Computed values

crystal & space group & case & method & remark & result & experiment \\
\hline
Fe2Ru4InGa & P4/mmm & - & DFT-PBEsol & - & E_form 0.1 eV/atom & - \\
RuCu4Al5 & C2/m & - & SCAN+rVV10 & doubtful: it includes the strain energy of another functional's geometry & E_form -0.4 eV/atom & - \\
ordered Ga0.625Al0.375N & R3m & - & DFT-r2SCAN & - & CBM effective mass 0.25 m_e & - \\
C8H6S2 & P21/c & - & HSE06+D3 & - & a 8.515 Å; unit-cell edge length b 5.816 Å; lattice constant c 8.224 Å; calculated density 1.440 g/cc; nearest-neighbor distance averaged over all atoms 1.195 Å; ∠(a, c) of the conventional cell 109.7 deg & a = 7.734, b = 5.729, c = 8.933 Å (single crystal, 133 K, single-crystal X-ray diffraction, on the paper's own axes) \\
Ag2MgC2O6 & R-3 & - & rSCAN & - & E_form -1.5 eV/atom & - \\
W2MoSiC4 & P3m1 & P3m1 order with 40% unlike pairs & DFT-PBEsol & - & volume per atom 12 Å^3/atom & - \\
Hf3SnO2 & C2/m & - & SevenNet-0 (machine-learned potential) & - & lowest optical-branch frequency at the BZ center (negative for an imaginary mode) -26.76 cm^-1 & - \\
Sn2CdS3 & I4/mmm & atomic ordering with I4/mmm symmetry & DFT-r2SCAN & - & DOS within ~0.4 eV of E_F 0.058 states/eV per atom & - \\
Cu3TaS3Te & R3m & +2% [1-100] uniaxial strain & SCAN & - & direction-averaged hole mass m_h (harmonic mean) 0.661 m_e & - \\
LiNbFeSn & F-43m & (001) in-plane biaxial strain of +1%, no out-of-plane cell relaxation & optB86b-vdW & - & theoretical minimum direct band gap 1.218 eV & - \\
Au4Ga & I-42m & - & DFT-HSE06 & doubtful: it includes the strain energy of another functional's geometry & E_form 0.0 eV/atom & - \\
PbSrCrSnO6 & F-43m & - & PBEsol+DMFT & - & max. long-lived d moment (PM state) 1.967 μB; maximum instantaneous local moment of a d shell 2.305 μB & - \\